## monoclinic Nb3TaAs2P2 (space group Cm, No. 8), -1% biaxial strain in the (001) plane
revPBE results
mean density of states in a window of roughly ±0.2 eV centred on E_F: 0.169 states/eV per atom

## orthorhombic ordered Ta1.5Nb1.5Sn (space group Pmm2, No. 25)
DFT-PBEsol results
heat of formation: -0.15 eV atom⁻¹

## rhombohedral ZnCoO2 (space group R-3m, No. 166), started as R-3m
DFT-PBE results
remark: not the ground state
atomic volume: 9.9 Å3/atom

## monoclinic Hf3GeSi2N8 (space group Pm, No. 6)
DFT-PBEsol results
CBM effective mass: 0.43 m₀

## Ti2VC2N (space group I4mm)
PET-OMat-S (machine-learned potential) results
heat of formation: -1.04 eV atom⁻¹

## Mg2Cd3Te5 (space group R3m), +2% uniaxial strain along [0001]
DFT-PBEsol results
theoretical E_g^dir: 1.049 eV
lab value: Cd0.6Mg0.4Te (alloy, F-43m): band gap = 2.35 eV (film, 5 K)

## Ge3Si3N8 (space group P-6), -1.5% biaxial strain in the (0001) plane
DFT-PBE results
theoretical E_g^dir: 3.546 eV

## orthorhombic SnAsGe2 (space group Pmm2, No. 25)
DFT-PBEsol results
remark: doubtful: the k-mesh, or the interpolation on it, may be too coarse
mean density of states in a window of roughly ±0.2 eV centred on E_F: 0.392 states/eV per atom